First-principles data

- Li17Zr9N17 [P3m1]: r2SCANh volume per atom 10.5 Å³ per atom
- Hf2ReN5 [Pnnm]: r2SCAN+rVV10 volume per atom 15.6 Å³ per atom
- Li2CaMo6Se8 [P1]: r2SCAN volume per atom 20.7 Å³ per atom
- AgVF6 [P21/m], no spin: r2SCAN volume per atom 14.4 Å³ per atom
- Be2NiAl2GeO8 [Pmc21]: r2SCAN+U volume per atom 8.6 Å³ per atom
- Y6Ge5Te [Cmcm]: r2SCAN volume per atom 23.9 Å³ per atom
- Tb3Pd3Ga8 [Immm]: r2SCAN volume per atom 18.0 Å³ per atom
- CsNaSr6Nb16O32 [Pm], no spin: r2SCAN volume per atom 13.9 Å³ per atom
- Ca4La8Te15 [R3m], spin-unpolarized: r2SCAN+rVV10 volume per atom 38.0 Å³ per atom
- LaHf2N3 [P63/mmc]: r2SCAN volume per atom 13.4 Å³ per atom
- Tb2Ni2O7 [Fd-3m]: r2SCAN volume per atom 10.8 Å³ per atom
- MnMoN2 [Pbcm]: r2SCAN volume per atom 10.0 Å³ per atom
- Ba3ZnO4 [Cmm2]: r2SCAN volume per atom 18.7 Å³ per atom
- chalcopyrite ZnGeP2: r2SCAN volume per atom 19.9 Å³ per atom; vs experimental value: volume = 20.05 Å³/atom (diffraction)
- RhP2O6 [C2/c]: r2SCAN volume per atom 12.7 Å³ per atom
- spinel CdAl2S4: r2SCAN volume per atom 19.5 Å³ per atom; vs experimental value: CdAl2S4 (I-4): volume = 22.82 Å³/atom (diffraction)
- TaNi2Pd [P4/nmm]: r2SCAN volume per atom 13.1 Å³ per atom
- Ba2P2S6 [P-3m1]: r2SCAN+rVV10 volume per atom 24.1 Å³ per atom; vs experimental value: Ba2P2S6 (P21/c): volume = 25.44 Å³/atom (diffraction)
- NaLi2Sr8Cu2Si4I2Cl3 [R-3m]: r2SCAN+rVV10 volume per atom 27.2 Å³ per atom
- Li4BrCl3 [Pm-3m]: r2SCAN volume per atom 17.7 Å³ per atom
- Zr5Sb2 [Ibam]: r2SCAN volume per atom 22.7 Å³ per atom
- Cs2HfTa3O9F3 [P-43m]: r2SCAN volume per atom 16.5 Å³ per atom
- KScSe2 [P63/mmc]: HSE06 volume per atom 26.2 Å³ per atom
- Na4P2S6 [C2/m]: r2SCAN+rVV10 volume per atom 22.1 Å³ per atom
- Ti12O23(O2) [C2/m]: r2SCAN volume per atom 11.6 Å³ per atom
- Nb3Rh11Cu4 [Cmmm]: r2SCAN volume per atom 13.8 Å³ per atom
- CaPd4Al [P4/mmm]: r2SCAN volume per atom 16.1 Å³ per atom
- CoNi2CuGa6 [P3m1]: r2SCAN volume per atom 13.8 Å³ per atom
- CaInN [P63mc]: r2SCAN+rVV10 volume per atom 18.4 Å³ per atom
- Ta2Si [I4/mcm]: r2SCAN+rVV10 volume per atom 15.9 Å³ per atom
- Mg9Si2Te12 [P-31m]: r2SCAN+rVV10 volume per atom 27.7 Å³ per atom
- Lu3Pd2 [I4/mmm]: r2SCAN+rVV10 volume per atom 21.9 Å³ per atom